Task: estimate the HSE06+D3(BJ) result for PtS<sub>2</sub>Se<sub>2</sub>Ti [#156] (ε_[1-100] = -1%, uniaxial).
Answer: calculated direct gap E<sub>g</sub>,dir 0.493 eV, total energy per atom referenced to zero strain 0.836 meV atom⁻¹ and uniaxial stress σ (positive in tension) -1.397 GPa

In the lab, SiC (F-43m) shows a smallest direct gap of 5.8 eV (3C, X5v-X1c critical point transition, assigned with band calculation, reflectivity).
Q: What does hybrid DFT (HSE06) give for 3C-carborundum?
A: The calculated direct gap E<sub>g</sub>,dir is 5.849 eV.

Q: What does AM05 give for BeAg2TiSe4 [I-4]?
A: The calculated direct gap E<sub>g</sub>,dir is 1.308 eV.

Task: estimate the optB88-vdW result for AlF<sub>2</sub>O<sub>6</sub>ScSe<sub>2</sub> [#6].
Answer: calculated direct gap E<sub>g</sub>,dir 3.922 eV

Task: estimate the hybrid DFT (HSE06) result for ordered Cd<sub>0.4</sub>Zn<sub>0.6</sub>S<sub>0.4</sub>Se<sub>0.6</sub> [#44] (+0.5% isotropic strain within the (001) plane).
Answer: calculated direct gap E<sub>g</sub>,dir 2.027 eV

Task: estimate the hybrid DFT (HSE06) result for ordered AuGaS<sub>1.5</sub>Se<sub>0.5</sub> [#5] (lattice fixed to that of Ag<sub>2</sub>Ga<sub>2</sub>S<sub>3</sub>Se).
Answer: calculated direct gap E<sub>g</sub>,dir 2.123 eV

Experimentally, CaAl2S4 (Fddd) has a band gap of 4.63 eV (single crystal, 300 K, optical energy gap).
Task: estimate the hybrid DFT (HSE06) result for CaAl<sub>2</sub>S<sub>4</sub> (calcium thioaluminate) [#66].
Answer: calculated direct gap E<sub>g</sub>,dir 4.897 eV

Task: estimate the DD-r2SCANH result for zinc-blende Si<sub>0.5</sub>Ge<sub>0.5</sub> [#216].
Answer: calculated direct gap E<sub>g</sub>,dir 2.494 eV

Task: estimate the DFT (LDA) result for the Ba-Mg-Bi compound BaMg<sub>2</sub>Bi<sub>2</sub> [#139].
Answer: calculated direct gap E<sub>g</sub>,dir 0.374 eV

Q: What does evGW@r2SCAN give for the barium silver tin sulfide BaAg<sub>2</sub>SnS<sub>4</sub> [#23]?
A: The calculated direct gap E<sub>g</sub>,dir is 2.571 eV.

As measured, unstrained CdSe (P63mc) has a band gap of 1.8 eV (295 K).
Task: estimate the BEEF-vdW result for hexagonal cadmium(II) selenide (uniaxial ε_[1-100] = +2%, ε<sub>⊥</sub> = 0).
Answer: calculated direct gap E<sub>g</sub>,dir 0.477 eV

Q: What does HSEsol give for BiInO<sub>3</sub> (bismuth indate) [#8]?
A: The calculated direct gap E<sub>g</sub>,dir is 4.525 eV.

Q: What does PBEsol+D3(BJ) give for BiCsLi<sub>4</sub>RbSb [#25]?
A: The calculated direct gap E<sub>g</sub>,dir is 0.675 eV.

Task: estimate the hybrid DFT (HSE06) result for ordered In<sub>0.5</sub>Al<sub>0.5</sub>Sb [#160] (ε_[11-20] = +0.8%, uniaxial).
Answer: calculated direct gap E<sub>g</sub>,dir 1.004 eV, total energy per atom referenced to zero strain 0.467 meV atom⁻¹ and uniaxial stress σ (positive in tension) 0.580 GPa

Q: What does LC-ωPBE give for Al2PSb [R3m] (+2.4% biaxial strain in the (0001) plane)?
A: The calculated direct gap E<sub>g</sub>,dir is 5.418 eV.

Task: estimate the HSE06+D3(BJ) result for CH<sub>2</sub>P<sub>4</sub> [#1].
Answer: calculated direct gap E<sub>g</sub>,dir 2.405 eV

Q: What does HSEsol give for the yttrium lutetium vanadium oxide YLuV<sub>2</sub>O<sub>8</sub> [#82]?
A: The calculated direct gap E<sub>g</sub>,dir is 4.218 eV.

In the lab, Cu2CdSnS4 (I-42m) shows a band gap of 1.38 eV (tetragonal).
Q: What does HISS give for stannite-type copper cadmium tin sulphide?
A: The calculated direct gap E<sub>g</sub>,dir is 1.813 eV.

Experiment gives CdS (P63mc) at ambient pressure a band gap of 2.42 eV (bulk).
Task: estimate the WC result for wurtzite CdS [P63mc] (at 1.5 GPa).
Answer: calculated direct gap E<sub>g</sub>,dir 1.040 eV

Task: estimate the r2SCAN+SOC result for As<sub>3</sub>LiSi<sub>2</sub> [#44] (lattice fixed to that of LiSi<sub>2</sub>P<sub>3</sub>) (remark: doubtful: the gap is so narrow that the bands may be crossed or inverted).
Answer: calculated direct gap E<sub>g</sub>,dir 0.253 eV

Q: What does HLE17 give for ZnAl4As4S [R3m] (+1.6% biaxial strain in the (0001) plane)?
A: The calculated direct gap E<sub>g</sub>,dir is 2.059 eV.

Task: estimate the HISS result for Al<sub>5</sub>As<sub>5</sub>GaSb [#156].
Answer: calculated direct gap E<sub>g</sub>,dir 1.275 eV

Task: estimate the SCAN result for ordered Mg<sub>0.5</sub>Cd<sub>0.25</sub>Zn<sub>0.25</sub>Te [#115] (+3% biaxial (110) strain at constant perpendicular cell length).
Answer: calculated direct gap E<sub>g</sub>,dir 1.602 eV

Q: What does hybrid DFT (HSE06) give for orthorhombic potassium metaniobate (-0.8% isotropic strain within the (010) plane)?
A: The calculated direct gap E<sub>g</sub>,dir is 4.415 eV.